Computed values

crystal; symmetry; system; method; volume [Å³/atom]; measured
GaIn₂As₃; I4̄m2, no. 119; -; DFT-PBE; 27.5; -
AlGaAsSb; P3m1, no. 156; P = 4 GPa; CHGNet 0.3.0 (machine-learned potential); 24.5; -
AlCaLiAs₂; Pmmm, no. 47; -; PET-OMat-S (machine-learned potential); 26.9; -
NbO₂; R3̄m, no. 166; -; r2SCAN+rVV10; 11.5; NbO2 (I41/a): volume 11.68 Å³/atom (diffraction)
ZrSi3C2Ge2; Pm; -; DFT-PBEsol; 16.0; -
theta-Al₂O₃; -; -3% (001) biaxial strain; DFT-PBEsol; 9.1; unstrained Al2O3 (C2/m): volume 9.37 Å³/atom (diffraction)
Si2CGe; Pm; -1.5% biaxial strain in the (001) plane; DFT-PBEsol; 14.5; -
InVO4; I41/a; -; PET-OMAD-S (machine-learned potential); 10.9; InVO4 (Cmcm): volume 13.53 Å³/atom (diffraction)
2H-WSe₂; -; -1.2% (0001) biaxial strain; GFN1-xTB (tight binding); 18.5; unstrained WSe2 (P63/mmc): volume 20.26 Å³/atom (diffraction)
Zn₃Pb₂S₄Se; R3m, no. 160; -; PET-OMAD-S (machine-learned potential); 24.8; -
WHf₄N₅; I4/mmm, no. 139; -; PET-MAD-S 1.6 (machine-learned potential); 11.3; -
Sn₂Ni₂Cu₃Ag; Pm, no. 6; -; DFT (r2SCAN); 14.2; -